Computed values

Within MACE-MPA-0+D3(BJ) (machine-learned potential), cubic Ba₂TiSnO₆ (#225) is found to have a Hill shear modulus of 100.1 GPa, a polycrystalline Young's modulus (Hill) of 247.0 GPa, a second-order elastic constant C11 of 278.6 GPa, a second-order elastic constant C12 of 92.75 GPa and a second-order elastic constant C44 of 105.2 GPa. When unstrained AlP (F-43m) is measured, the band gap is 2.5 eV (4 K, excitonic edge of the indirect gap). Within PBE, zincblende AlP ((110) biaxial strain, ε = -2.4%) is found to have a calculated energy gap of 1.26 eV. Within LDA, tetragonal Sn₃CGe₂ (#119) is found to have a lowest zone-center optical phonon frequency (negative if imaginary) of 46.60 cm-1. Within SevenNet-l3i5+D3(BJ) (machine-learned potential), rhombohedral La₅AlO₉ (#146) is found to have an average volume per atom of 15.7 Å³ per atom. Experimentally, CaTl3 (Pm-3m) has a volume of 27.54 Å³/atom (diffraction). CaTl3 (Pm-3m) was studied in CHGNet 0.3.0 (machine-learned potential), where its average volume per atom equals 29.1 Å³ per atom. Hg2Zn2S3Te (P3m1) (+6.75% shear strain between [1-100] and [0001]) was studied in PBE, where its energy difference ΔE with respect to the unstrained lattice equals 5.319 meV per atom and its σ_shear equals 1.036 GPa. tetragonal ordered ZnS₀.₅Se₀.₅ (#115) ([100] axis strained uniaxially by -1.5%) was studied in SevenNet-l3i5 (machine-learned potential), where its average volume per atom equals 21.8 Å³ per atom. nitratine (NaNO₃) ((0001) biaxial strain, ε = -0.75%) was studied in PET-OMAD-S (machine-learned potential), where its energy difference ΔE with respect to the unstrained lattice equals 0.290 meV per atom and its average of the two in-plane principal stresses (tension taken as positive) equals -0.496 GPa. Within PBE+D3(BJ), hexagonal ordered Mo₀.₅W₀.₅S₂ (#187) ((0001) biaxial strain, ε = +1%) (remark: without LO-TO splitting) is found to have a highest phonon wavenumber at q = 0 (without LO–TO splitting) of 463 cm-1. Within PBEsol, tetragonal Ca₄NSbBr₂ (#119) is found to have a D_calc of 3.651 g/cc, an average nearest-neighbour interatomic distance of 2.691 Å, a lattice constant a of 5.801 Å, a cell length c of 12.32 Å and a first-shell ⟨d⟩ at the Ca site of 2.813 Å. Within MACE-MPA-0 (machine-learned potential), cubic InCrF₄ (#215) is found to have a lowest zone-center optical phonon frequency (negative if imaginary) of 73.93 cm-1. orthorhombic ordered Cd₀.₃₇₅Zn₀.₆₂₅ (#25) (at 12 GPa) was studied in LDA, where its average volume per atom equals 14.7 Å³ per atom. tetragonal Ge₃C (#115) ((110) biaxial strain, ε = -1.2%) was studied in GFN1-xTB (tight binding), where its average volume per atom equals 17.8 Å³ per atom. As measured, Pt (Fm-3m) has a shear modulus of 60.9 GPa (annealed), a Young's modulus of 172 GPa (293 K), a C11 of 346.7 GPa (fcc, 298 K), a C12 of 245.8 GPa (single crystal, 300 K, inelastic X-ray scattering), a C44 of 76.5 GPa (single crystal, 300 K) and a Poisson's ratio of 0.377. Within PET-OMat-S (machine-learned potential), Pt (Fm-3m) is found to have a Hill shear modulus of 46.08 GPa, a polycrystalline Young's modulus (Hill) of 130.2 GPa, a second-order elastic constant C11 of 277.2 GPa, a second-order elastic constant C12 of 237.2 GPa, a second-order elastic constant C44 of 79.71 GPa and a ν_VRH of 0.413. triclinic SnGeS₃Se (#1) was studied in r2SCAN, where its ΔH_f equals -0.41 eV atom⁻¹. orthorhombic AlB₃N₄ (#44) (at 4 GPa) was studied in rVV10, where its average volume per atom equals 9.4 Å³ per atom. Measurements on unstrained TiO2 (rutile, P42/mnm) find a band gap of 3.0 eV. rutile TiO₂ (#136) (uniaxially strained by +2% along [001], zero transverse strain) was studied in AM05, where its calculated energy gap equals 1.80 eV. BaSrTiHfO6 (I-4) (+1% biaxial strain in the (110) plane) was studied in PBEsol, where its cell length c equals 8.152 Å, its D_calc equals 6.882 g/cc, its average nearest-neighbour interatomic distance equals 2.136 Å, its minimum first-shell distance around Ti equals 1.952 Å, its distance from titanium to the furthest atom in its first coordination sphere equals 2.005 Å and its strain component in the direction normal to (110) equals -0.597 %. Within PBEsol, trigonal AuCu₂I₃ (#156) is found to have a ΔH_f of -0.19 eV atom⁻¹. monoclinic H₄FePtO₄ (#10) (in the unit cell of H₄FeNiO₄) was studied in r2SCAN+rVV10, where its calculated energy gap equals 0.00 eV. Within HSE06, tetragonal ordered Ge₀.₅Si₀.₅O₂ (#82) is found to have a calculated energy gap of 6.51 eV. trigonal ordered Ge₁.₅Si₀.₅C (#156) (at 0.5 GPa) was studied in rVV10, where its density of states N(E) averaged over approximately E_F ± 0.2 eV equals 0.286 states/eV per atom. tetragonal ordered Ta₀.₅Nb₀.₅Ru₃ (#123) ((001) biaxial strain, ε = -0.8%) was studied in PBE, where its density of states N(E) averaged over approximately E_F ± 0.2 eV equals 1.094 states/eV per atom. Within MACE-MPA-0 (machine-learned potential), tetragonal Li₃Br₂I (#139) is found to have a lowest zone-center optical phonon frequency (negative if imaginary) of -60.82 cm-1.